r2SCAN+rVV10 run on C₄O₄Ti₇ (space group P3m1) finished: volume = 10 Å³/atom
optB86b-vdW run on Cl₈Ga₂Sn (space group C2/m) finished: net moment = 0.0 μB/atom
r2SCAN run on NaCoBeH6 (space group P3m1) finished: energy of formation = -0.2 eV/atom
r2SCAN+rVV10 run on ClCrSe (space group Pmmn) finished: density-of-states mass of the electrons = 2.19 mₑ, electron mass in the lightest direction = 0.21 mₑ, electron mass in the heaviest direction = 11.52 mₑ, electrons' distance to the next band at their edge = 0.20 eV, density-of-states mass of the holes = 0.88 mₑ, hole mass in the lightest direction = 0.26 mₑ
r2SCAN run on B₃CoV (space group Cmcm) finished: energy of formation = -0.3 eV/atom
r2SCAN run on Ac₂O₆TeTh₂ (space group Cmcm) (remark: or more) finished: electron mass in the heaviest direction = 50 mₑ, hole mass in the heaviest direction = 50 mₑ
r2SCAN run on GeMoSi (space group P4/nmm) finished: energy above competing phases = 42 meV/atom, states at Fermi level = 0.08 per eV per atom
r2SCAN run on B₄LuRe (space group Cmmm) finished: energy of formation = -0.6 eV/atom
r2SCAN run on Mg2Hg2In (space group I4mm), no spin finished: density = 8.52 g/cm³, states at Fermi level = 0.369 per eV per atom
PBEsol run on LiLuTl2 (space group P4/mmm) finished: logarithmic mean energy of the phonons that couple = 7.4 meV, London penetration depth without defects = 42 nm, coherence length without defects = 4193 nm, product of λ and the phonons' mean square energy = 52 meV²
r2SCAN+rVV10 run on BiCsO₈S₂ (space group P3̄) finished: volume = 17 Å³/atom
r2SCAN run on bismuth orthophosphate (BiPO₄) (space group I4̄2m) finished: volume = 13 Å³/atom; vs experiment: BiPO4 (P21/m): volume 13.44 Å³/atom (diffraction)
r2SCAN+rVV10 run on scandium oxyiodide (ScOI) (space group C2/m) finished: net moment = 0.0 μB/atom
r2SCAN run on Fe2Pd5In (space group P4/mmm) finished: net moment = 1.0 μB/atom
HSE06 run on stannite-type Cu₂GeHgS₄ finished: theoretical band gap = 1.1 eV; vs experiment: Cu2GeHgS4 (high-temperature orthorhombic, Pmn21): band gap 1.6 eV
linear response in PBEsol run on LaCu2 (space group P6/mmm) finished: electron-phonon coupling λ = 0.41
r2SCAN run on MnWO4 (space group P2/c) finished: volume = 11 Å³/atom; vs experiment: volume 11.58 Å³/atom (diffraction)
r2SCAN run on MgPt2Ga (space group P4/mmm) finished: width of the hyperbolic range of photon energy = 0.00 eV, chroma C* = 5, lightness L* = 77, redness a* = 4, yellowness b* = 3, least plasma energy over polarisations = 6.07 eV
r2SCAN run on magnesium monosulfide (MgS) (space group F4̄3m) finished: theoretical band gap = 4.1 eV
HSE06 run on Nb2Ni3S8 (space group Pbam) finished: theoretical band gap = 0.8 eV
r2SCAN+rVV10 run on I₆Ra₂Sr (space group P3̄m1) finished: volume = 47 Å³/atom
r2SCAN run on Cl₂LiNSr₂ (space group P3̄m1) finished: density = 3.49 g/cm³, energy above competing phases = 9 meV/atom, cohesive energy = 3.89 eV/atom
r2SCAN with spin-orbit coupling run on BaInLaTe₃ (space group Imm2) finished: spin splitting at the valence edge in r2SCAN = 4 meV, Rashba coefficient of the valence edge in r2SCAN = 0.24 eV Å, share of the valence edge's spins on one axis in r2SCAN = 83 %, overall share of the valence edge's spins on one axis in r2SCAN = 83 %, spin splitting at the conduction edge in r2SCAN = 2 meV
r2SCAN+rVV10 run on InNi₂SbZr₂ (space group P4̄m2) finished: theoretical band gap = 0.1 eV
r2SCAN, averaged at 300 K run on cadmium diiodide (CdI₂) (space group P4₂/nmc) finished: mean hole mass = 1.58 mₑ
r2SCAN+rVV10 run on BaAg2Te2 (space group Pnma) finished: density-of-states mass of the electrons = 0.67 mₑ, electron mass in the lightest direction = 0.21 mₑ, electron mass in the heaviest direction = 1.34 mₑ, electrons' distance to the next band at their edge = 0.33 eV, density-of-states mass of the holes = 0.73 mₑ, hole mass in the lightest direction = 0.22 mₑ
r2SCAN+rVV10 run on thorium oxycarbonate (ThO(CO₃)) (space group Pmm2) finished: density = 5.44 g/cm³, cohesive energy = 7.03 eV/atom
r2SCAN run on BHTi (space group R3̄m) finished: phonon-limited resistivity at 300 K along the best direction in r2SCAN = 11.31 μΩ cm
r2SCANh run on CaC2-type lutetium dicarbide finished: theoretical band gap = 0.0 eV; vs experiment: band gap 0 eV (a metal, no gap)
HSE06 run on Be₂I₇Li₃ (space group C2/m) finished: theoretical band gap = 4.6 eV
r2SCAN run on B₄C₄Lu₆O₂₂ (space group C2/c) finished: energy of formation = -2.8 eV/atom
r2SCAN run on dibarium titanate (Ba₂TiO₄) (space group I4/mmm) finished: electronic permittivity by r2SCAN = 4.73